When the (110) surface of Pt3Zn2 (space group P4/mmm) (7.9 Å film) is calculated with r2SCAN meta-GGA, the near-Fermi-level density of states (DOS, window half-width ≈ 0.2 eV) is 0.507 states/eV per atom.
When a neutral Co-on-Ni antisite (site 1 of 2) in CoNi2CuAl4 (space group P4mm) (32-atom cell, from the pure elements) is calculated with r2SCAN meta-GGA, the formation energy E_f is 0.3 eV.
We ran r2SCAN meta-GGA on the (110) facet of Cu4AgCo (space group P4mm) (film thickness 5.5 Å) and found that its near-Fermi-level density of states (DOS, window half-width ≈ 0.2 eV) is 0.381 states/eV per atom and its largest local spin magnetic moment μ_spin is 1.999 μB.
We ran OFR2 on In2Au3Pd4 (space group C2/m) and found that its E_form is -0.4 eV/atom.
We ran optB88-vdW on a neutral vacancy on the tin sublattice (V(Sn)) in SnNbY (space group P4/nmm) (24 atoms/cell) and found that its near-Fermi-level density of states (DOS, window half-width ≈ 0.4 eV) is 0.961 states/eV per atom.
We ran PET-OMAD-S (machine-learned potential) on neutral antisite magnesium on the rhodium sublattice (Mg(Rh)) (14-fold site) in Rh4Zr3Mg (space group R-3m) (32-atom host supercell, chemical potentials taken from the elemental phases) and found that its formation energy E_f is 1.9 eV.
When SnIn5Ag2 (space group Cm) is calculated with optPBE-vdW (remark: doubtful: it includes the strain energy of another functional's geometry), the E_form is 0.1 eV/atom.
When CsBrF6 (space group R-3m) is calculated with PET-MAD-S 1.6 (machine-learned potential), the atomic volume is 19 A^3/atom. As measured, CsBrF6 (R-3) has a volume of 17.48 Å³/atom (diffraction).
We ran r2SCAN meta-GGA on the (010) facet of IrTe5 (space group C2/m) (film thickness 10.2 Å) and found that its surface energy σ is 0.6 J m-2.
We ran TASK on a (110) film of KNa2P (about 8 Å thick (on the ordered crystal's own axes), with Ag for the outermost Na) and found that its computed band gap E_g is 0.0 eV.
When the (0001) surface of Mn3Co (space group P63/mmc) (7.8 Å film) is calculated with DFT (PBEsol), the work function is 5.1 eV.
We ran DFT-LDA on Nb4TiC4 (space group I4/m) (remark: doubtful: it includes the strain energy of another functional's geometry) and found that its E_form is -0.7 eV/atom.
When the (10-10) facet of strontium phosphide (Sr3P2) (space group P-3m1) (film thickness 8.8 Å) is calculated with DFT (PBEsol), the nearest-neighbor distance averaged over all atoms is 2.914 angstrom, the z_max − z_min of the slab's atomic positions is 7.256 angstrom and the minimum interatomic distance is 2.899 angstrom.
When a manganese-on-zirconium substitution (Mn(Zr)) (next to 2 Nb and 6 Rh) in Rh5NbZr6 (space group C2/m) (site fraction 1/12) is calculated with DFT (PBEsol), the substitutional energy is 1.3 eV.
We ran r2SCAN meta-GGA on a (10-11)-oriented film of Pt2B (ca. 10 Å thick, outermost platinum exchanged for gold) and found that its near-Fermi-level density of states (DOS, window half-width ≈ 0.2 eV) is 0.272 states/eV per atom.
When the (110) facet of InPdPtSc (space group F-43m) (film thickness 9.2 Å) is calculated with r2SCAN meta-GGA, the surface energy σ is 1.2 J m-2.
We ran HSE06 hybrid DFT on TiCsSe2 (space group C2/c) and found that its polycrystalline shear modulus in the Voigt-Reuss-Hill approximation is 6.55 GPa, its polycrystalline Young's modulus (Hill) is 16.88 GPa, its largest local spin magnetic moment μ_spin is 0.883 μB, its isotropic Poisson ratio (VRH) is 0.289, its longitudinal acoustic velocity (polycrystalline average) is 2.396 km/s and its transverse elastic wave velocity in the polycrystal is 1.306 km/s.
When an iridium-on-cobalt substitution (Ir(Co)) in CoNbTa (space group Fmmm) (site fraction 1/12) is calculated with r²SCAN+rVV10, the substitutional energy is -0.9 eV.
We ran AM05 on the (110) facet of strontium stannate (SrSnO3) (space group Cmcm) (film thickness 9.2 Å) and found that its computed band gap E_g is 1.8 eV. When bulk SrSnO3 (orthorhombic perovskite, Pnma) is measured, the band gap is 4.27 eV (indirect).
When the (11-20) facet of SnAg3Mg4 (space group R-3m) (film thickness 7.1 Å) is calculated with HSE06 hybrid DFT (remark: doubtful: it includes the strain energy of another functional's geometry), the surface energy σ is 0.7 J m-2.
We ran HISS on the (10-10) surface of Y3Pd2Zn (space group P-3m1) (4.3 Å film) (remark: doubtful: it includes the strain energy of another functional's geometry) and found that its surface energy σ is 1.2 J m-2.
We ran r2SCAN meta-GGA on an arsenic-on-bismuth substitution (As(Bi)) in BiInAu (space group C2/m) (site fraction 1/8) and found that its substitutional energy is 0.4 eV.
We ran r2SCAN meta-GGA on a neutral Cd vacancy (site 4 of 4) in Cd2HgTe3 (space group P3m1) (36-atom cell, from the pure elements) (remark: doubtful) and found that its formation energy E_f is 2.8 eV.
When Sc2La2Sb2P (space group I4/mmm) is calculated with PET-OMat-S (machine-learned potential), the compression modulus is 61 GPa.
When an oxygen-on-bromine substitution (O(Br)) in hexagonal lanthanum bromide (16.7% O doping) is calculated with r2SCAN meta-GGA, the M_tot per cell is 1 μB and the largest local spin magnetic moment μ_spin is 0.399 μB.
We ran DFT (PBEsol) on a cadmium-on-zinc substitution (Cd(Zn)) in ZnSr2S3 (space group Pnma) (site fraction 1/8) and found that its substitutional energy is 0.5 eV.
When the (100) facet of CuAu3 (space group I4/mmm) (film thickness 5.9 Å) is calculated with r2SCAN meta-GGA, the work function is 4.9 eV.
When the (010) facet of HfLa2CaO6 (space group P21/c) (film thickness 6.0 Å) is calculated with BEEF-vdW, the VBM depth below vacuum is 5.4 eV.
When Ba2In2O5 (space group P4/mmm) is calculated with DFT (PBEsol), the computed largest energy gap near the Fermi level is 0.262 eV and the computed HOMO-LUMO energy gap ΔE_HL is 0.262 eV. In experiments on Ba2In2O5 (Ima2), the optical gap is 2.94 eV (at an unstated temperature, by diffuse reflectance spectroscopy, on a polycrystal).
We ran SCAN+rVV10 on the (11-20) surface of CoNi2InSb (space group P-6m2) (4.1 Å film) (remark: doubtful: it includes the strain energy of another functional's geometry) and found that its surface energy σ is 1.4 J m-2.
When the (010) surface of TiIrGe (space group Pnma) (7.9 Å film) is calculated with HSE06 hybrid DFT (remark: doubtful: it includes the strain energy of another functional's geometry), the surface energy σ is 2.0 J m-2.
When a selenium-on-phosphorus substitution (Se(P)) in Cu2PS4 (space group I-42m) (site fraction 1/8) is calculated with HISS (remark: doubtful: it relaxed to a cell whose proportions differ from the given one's by over 8%), the near-Fermi-level density of states (DOS, window half-width ≈ 0.4 eV) is 0.488 states/eV per atom.